Crystal & Space group & System & Functional & Remark & Result & measured \\
\hline
orthorhombic tantalum iridium telluride & No. 31 & (001) plane strained biaxially by +1% & PBE+D3(BJ) & - & volume per atom 25 Å^3/atom & - \\
tetragonal Ba$_3$Ru$_2$O$_7$ & No. 139 & - & SevenNet-0 (machine-learned potential) & - & second-order elastic constant C$_{44}$ 36.54 GPa; Poisson's ratio (Voigt–Reuss–Hill average) 0.326; longitudinal sound velocity v$_l$ (polycrystalline) 4.730 km/s; aggregate shear-wave velocity V$_S$ 2.403 km/s; elastic Debye temperature θ$_D$ 325.3 K & - \\
trigonal AlGa$_3$N$_4$ & No. 156 & - & PBEsol & - & volume per atom 11 Å^3/atom & - \\
tetragonal W$_5$B$_2$Si & No. 140 & - & SevenNet-l3i5 (machine-learned potential) & - & heat of formation -0.3 eV/atom & - \\
rhombohedral Ga$_2$STe$_2$ & No. 160 & - & PBE+D3(BJ) & - & DOS at E$_F$ 0.383 states/eV per atom & - \\
hexagonal ZrRu$_6$Si$_6$ & No. 191 & - & PBEsol & doubtful & net magnetic moment μ 0.0 μB per atom & - \\
rh-indium oxide & - & (0001) plane strained biaxially by +3% & PBEsol & - & out-of-plane strain ε$_⊥$ for the (0001) orientation -3.079 % & - \\
Rb3Na2Br5 & I4/mmm & +4.5% biaxial strain in the (001) plane, other dimensions held & PBE & - & calculated smallest direct gap 3.655 eV & - \\
trigonal CuSb$_2$GaTe$_5$ & No. 156 & - & rVV10 & - & calculated electronic band gap 0.0 eV & - \\
tetragonal PbRuO$_2$S & No. 123 & - & PBEsol & - & volume per atom 15 Å^3/atom & - \\
indium phosphide & - & - & Vashishta (force field) & - & bulk modulus B 72 GPa & bulk modulus 72.9 GPa \\
tetragonal Rh$_2$Cu & No. 140 & (100) plane strained biaxially by +0.5% & WC & - & net magnetic moment μ 0.5 μB per atom & - \\
trigonal NaCoVF$_6$ & No. 150 & - & r2SCAN & - & largest local spin magnetic moment μ$_{spin}$ 2.780 μB & - \\
tetragonal Sc$_2$In$_3$GaN$_6$ & No. 99 & - & revPBE & doubtful: it includes the strain energy of another functional's geometry & heat of formation -0.5 eV/atom & - \\
monoclinic Cs$_3$KAg$_2$Sb$_2$ & No. 6 & +3% (001) biaxial strain, out-of-plane dimension fixed & PBE & - & mean nearest-neighbour distance 3.323 Å; shortest Cs–neighbor distance in the first coordination shell 3.915 Å; longest Cs–X distance (X = first-shell neighbor) 4.892 Å & - \\
orthorhombic CsFeS$_2$ & No. 71 & ε_[010] = +0.5%, uniaxial & r2SCAN & - & calculated smallest direct gap 1.628 eV & - \\
β-tin selenide & No. 63 & - & LDA & doubtful & calculated electronic band gap 0.3 eV & SnSe (orthorhombic distorted rocksalt): band gap 0.9 eV \\
rhombohedral FeLa$_2$BiO$_6$ & No. 148 & +1.6% [1-100] uniaxial strain, lateral dimensions fixed & PBEsol & - & net magnetic moment μ 0.5 μB per atom & - \\
Gd2Ge2Pb3Sm & Cmcm & - & PBE+U & - & heat of formation -0.4 eV/atom & - \\
monoclinic TaNb$_2$C$_3$ & No. 8 & - & PBE & doubtful: it includes the strain energy of another functional's geometry & heat of formation -0.5 eV/atom & - \\
SnSSe & - & sheet, +3% biaxial strain in its plane & PBE+SOC & - & m$_h$* (harmonic average over directions) 0.374 mₑ & - \\
Cd6S3Se2Te & Cm & +1.6% uniaxial strain along [010] & PBEsol & - & volume per atom 27 Å^3/atom & - \\
Ga2Al2AsSb3 & R3m & -2.25% uniaxial strain along [0001], other dimensions held & mBJ & - & calculated smallest direct gap 0.981 eV & - \\
orthorhombic InAuO & No. 67 & - & PET-MAD-S 1.6 (machine-learned potential) & - & volume per atom 20 Å^3/atom & - \\
ZrO2 & C2/m & on the lattice of TiO2 & optB88-vdW & doubtful: a control may not isolate what it is meant to, or may not be quite as described & m$_h$* (harmonic average over directions) 3.402 mₑ & - \\
Sr2PbGeO6 & Fm-3m & - & PBEsol & - & heat of formation -2.0 eV/atom & - \\
cubic Zr$_3$VN$_4$ & No. 221 & (001) plane strained biaxially by -0.5% & PBEsol & - & net magnetic moment μ 0.0 μB per atom & - \\
trigonal magnesium tin nitride & No. 156 & - & revPBE & without LO-TO splitting & highest Γ-point phonon frequency 627 cm-1 & - \\
GeS & - & sheet, -1.5% biaxial strain in its plane & PBE & - & energy difference ΔE with respect to the unstrained lattice 3.577 meV per atom; mean normal membrane stress (tension positive) -0.803 N/m & - \\
hexagonal silica & No. 180 & - & PBE+D3(BJ) & - & volume per atom 14 Å^3/atom & volume 13.23 Å³/atom (diffraction) \\
monoclinic HfNiSi$_4$ & No. 13 & - & PBEsol & - & heat of formation -0.3 eV/atom & - \\
trigonal Ag$_2$CuSn & No. 156 & 2.5 GPa & vdW-DF-C09 & doubtful & ⟨v$_F$⟩ 10.42 10⁵ m/s & - \\